Compound  Space group  Functional  Remark  Result  experiment
(100) HfN2Nb surface  P4/mmm  r2SCAN+rVV10  -  E_vac − EF 3.31 eV  -
La3BCCl3  P21/m  r2SCAN  -  volume per atom 22.0 Å³/atom  volume = 22.15 Å³/atom (diffraction)
AgRb2Se4V  Fddd  HSE06  -  calculated E_gap 1.98 eV  -
AgO2Sm  R-3m  HSE06 with spin-orbit coupling where it matters, at 300 K  without spin-orbit coupling  HSE06 electron DOS mass 0.63 mₑ  -
NaBa4Sb3O12  Im-3m  r2SCAN  -  volumetric mass density 6.56 g/cm^3; energy relative to competing phases -49 meV atom⁻¹; atomization energy per atom 4.92 eV per atom  density = 6.65 g/cm³ (cubic)
CaMgPb  Pnma  r2SCAN  -  modulus of rigidity 31 GPa; elastic modulus (E) 75 GPa  -
(103) N3ScZr2 surface  Immm  r2SCAN  on (103), N next to Zr, H to N and Zr  ΔE‡_diss(NH3*, r²SCAN) 0.69 eV; energy of the NH3 dissociation transition state with the r2SCAN functional -0.041 eV  -
Bi2InK2  C2/m  r2SCAN+rVV10  -  modulus of rigidity 10 GPa; elastic modulus (E) 26 GPa  -
(111) Bi24OsS48Sb7 surface  P1  r2SCAN+rVV10  -  γ_surf 0.31 J/m^2  -
(310) AsZr3 surface  P4_2/n  r2SCAN  -  γ_surf 1.78 J/m^2  -
FO3TeY  P2_1/m  TASK  -  calculated Eg^dir − Eg (TASK) 0.09 eV  -
BiCa2Pd2  Immm  r2SCAN+rVV10  -  lowest energy change on exchanging the positions of two dissimilar atoms 0.90 eV  -